Simulation summary

| Formula | Space group | System | Method | Result | experiment |
|---|---|---|---|---|---|
| Bi3TeS2 | P-3m1 | - | HISS | calculated HOMO-LUMO gap 0.017 eV | - |
| Mo6NbTa2W3 | Immm | - | GGA-PBEsol | E_form -0.13 eV per atom | - |
| magnesium sulfide | Cm | - | MS1 | cell volume per atom 22.8 Å^3/atom | MgS (Fm-3m): volume 17.61 Å³/atom (diffraction) |
| germanium disulfide | I-42d | Rh-for-Ge substitution, 1 in every 10 substituted | HSE06 hybrid DFT | calculated maximum bandgap in the neighbourhood of the Fermi energy 1.024 eV; calculated HOMO-LUMO gap 0.671 eV; total spin magnetic moment of the cell 1 μB; maximum local spin moment 0.465 μB | undoped GeS2 (amorphous): optical gap 3.2 eV (298 K, approximate) |